According to r2SCAN+D3(BJ), In$_{2}$MgSr [Fm$\bar{3}$m] has a volume of 26.9 Å³ per atom.
At the DFT-PBEsol level, AlPd$_{3}$ [I4/mmm] shows a volume of 14.3 Å³ per atom.
At the PET-OMAD-S (machine-learned potential) level, anatase HfO2 [I41/amd] (at 3 GPa) shows a volume of 13.6 Å³ per atom. When HfO2 (P21/c) at ambient pressure is measured, the volume is 11.53 Å³/atom (diffraction).
According to SCAN+rVV10, Mg4LaAg [P4/mmm] has a volume of 23.0 Å³ per atom.
At the HSE06+D3(BJ) level, iron(II) sulfide [P4/nmm] shows a volume of 14.8 Å³ per atom. In the lab, it shows a volume of 16.98 Å³/atom (diffraction).
At the MS0 level, ordered In$_{0.5}$Al$_{0.5}$P [P$\bar{4}$m2] (at 1 GPa) shows a volume of 22.8 Å³ per atom.
According to revTPSS, ordered Cs$_{0.25}$Rb$_{0.5}$K$_{0.25}$H [P4/mmm] (-1.5% biaxial strain in the (001) plane) has a volume of 27.2 Å³ per atom.
According to DFT-PBEsol, Ir$_{3}$Cu [Cmmm] has a volume of 13.6 Å³ per atom.
At the hybrid DFT (HSE06) level, Al$_{3}$PSb$_{2}$ [P3m1] shows a volume of 26.2 Å³ per atom.
At the DFT (r2SCAN) level, In$_{4}$BSb$_{5}$ [Imm2] (-0.5% biaxial strain in the (001) plane) shows a volume of 31.1 Å³ per atom.
At the hybrid DFT (HSE06) level, ordered InGaS$_{2.5}$Se$_{0.5}$ [C2] (-4.5% uniaxial strain along [100]) shows a volume of 20.4 Å³ per atom.
At the r2SCAN+D3(BJ)-ATM level, Cd$_{5}$MgS$_{2}$Te$_{4}$ [P3m1] (at 3 GPa) shows a volume of 29.3 Å³ per atom.